Computed values

La8Ac3Cr4ThN20 in P4 | r2SCAN | computed band gap: 0.00 eV
CrV5F24 in P2 | HSE06 | computed band gap: 2.68 eV
Nb18O19 in P4/mmm | r2SCANh | computed band gap: 0.00 eV
gallium sulfide Ga2S3 in P42nm | HSEsol | computed band gap: 3.33 eV [experimental value: Ga2S3 (Cc): band gap 2.8 eV]
Hg5CdTe2S4 in C2 | r2SCAN+rVV10 | computed band gap: 0.00 eV
Mg2PI in P-3m1 | HSE06 | computed band gap: 3.14 eV
calcium copper gallium phosphide Ca2CuGa2P3 in P-6m2 | DD-r2SCANH with spin-orbit coupling | computed band gap: 0.76 eV
potassium bismuth sulfide KBiS2 in Fd-3m | G0W0 with spin-orbit coupling | computed band gap: 1.86 eV [experimental value: KBiS2 (R-3m): optical gap 1.55 eV (at room temperature, by diffuse reflectance, on a powder)]